Calculated properties

- NbRh₂ (space group Fd3̄m), lattice fixed to that of NbCo₂: HSE06 calculated band gap Eg 0.00 eV
- Hf4IrNi3 (space group R-3m), on the lattice of Ti4IrNi3: r2SCAN calculated band gap Eg 0.00 eV
- TaCr₅ (space group Cmmm): HSE06 calculated band gap Eg 0.00 eV
- BaMg2LaFe (space group P4/mmm), +2% biaxial strain in the (001) plane: LAK calculated band gap Eg 0.00 eV
- Mn2AlB2 MAB phase (space group Cmmm), -2.4% biaxial strain in the (100) plane: PBEsol calculated band gap Eg 0.00 eV; vs expt.: unstrained Mn2AlB2 (Cmmm): band gap = 0 eV (metallic, no gap)
- LiAlSiGeO6 (space group P2), +0.5% biaxial strain in the (010) plane: evGW0@r2SCAN calculated band gap Eg 7.91 eV
- SrZrSbPO8 (space group Cm), on the lattice of SrZrSbAsO8: r2SCAN calculated band gap Eg 3.48 eV
- Ga₃N₂As (space group I4̄m2): HSE06 calculated band gap Eg 0.00 eV